DFT results

LaOs2B2 (Fddd), Ga substituting for B, 1 in 12 by rev-vdW-DF2 → density of states within about 0.4 eV of the Fermi level 0.473 states/eV per atom
Pb3TiSn2O9 (P3m1, #156) by DFT (r2SCAN) → lattice constant a 5.719 Å, lattice constant c 7.064 Å
ordered Hf0.5Ti0.5Ni2 (F-43m, #216), platinum at the nickel position, 1/16 substitution by hybrid DFT (HSE06) → density of states within about 0.4 eV of the Fermi level 0.515 states/eV per atom
NbMoSe4, neutral vacancy on the niobium sublattice in a sheet, calculated in a cell of 36 atoms by optB88-vdW (remark: doubtful) → work function 5.27 eV
Mo3Co3Al2 (R32, #155), tin at the aluminum position, 1/8 substitution by DFT (PBEsol) → substitution energy 0.98 eV
Ti3CoAl8 (P2/m, #10), neutral vacancy on the titanium sublattice (next to 12 Al), calculated in a cell of 24 atoms by DFT (r2SCAN) → mean outward shift of the defect site's first shell of neighbours -0.036 Å, largest shift of a host atom 0.072 Å
InAlI4 (P21/m), neutral In interstitial, 24-atom cell, from the pure elements by MACE-MPA-0 (machine-learned potential) (remark: doubtful: it includes the strain energy of another functional's geometry) → formation energy 0.75 eV
Cu8As (I4/mmm) by DFT (r2SCAN) → lattice constant a 7.677 Å, lattice constant c 3.671 Å, density 8.954 g/cm³, mean distance to the nearest neighbour 2.527 Å, shortest distance between two atoms 2.504 Å
PtPdTe3Se, neutral vacancy on the selenium sublattice in a sheet, calculated in a cell of 24 atoms by HISS+SOC → density of states within about 0.4 eV of the Fermi level 0.276 states/eV per atom
titanium(II) chloride (C2/m, #12) by EV93 → calculated band gap 0.27 eV
(11-20)-oriented NaCd4P3 surface (R-3m, #166), 8.6 Å thick film by PBEsol+D3(BJ) → calculated band gap 0.47 eV; vs experiment: NaCd4P3 (R-3m): band gap 1.0 eV (nanostructure, diffuse reflectance)
Rh3S8 (R-3, #148) by DFT-LDA (remark: doubtful: it includes the strain energy of another functional's geometry) → formation energy -0.79 eV/atom
Nb2WReSe8 (Pmm2, #25), tellurium at the selenium position (site 3 of 4), 1/16 substitution by DFT (PBEsol) (remark: doubtful: it includes the strain energy of another functional's geometry) → substitution energy 0.55 eV
Zr3Ti3GaSb2 (P-62m, #189) by WC → density of states within about 0.4 eV of the Fermi level 0.627 states/eV per atom
Bi3Se4 (R-3m, #166), atomically thin sheet, 1L nanosheet by r2SCAN+rVV10 (remark: doubtful: it includes the strain energy of another functional's geometry) → formation energy -0.31 eV/atom
Si2N2O (Cmc21), Pt substituting for Si, 1 in 16 by HISS (remark: doubtful) → calculated widest gap near the Fermi level 2.715 eV